## skippenite (Bi2Se2Te) [R-3m], P substituting for Se, 1 in 14
r²SCAN+D3(BJ) results
calculated widest gap near the Fermi level: 0.890 eV
calculated gap between filled and empty levels: 0.000 eV
experimental value: undoped Bi2Se2Te (alloy, R-3m): band gap 0.25 eV (ARPES at 10-80 K)

## TiAuAl [F4̄3m, cubic]
DFT-r2SCAN results
hole mass (harmonic mean over directions): 1.630 m_e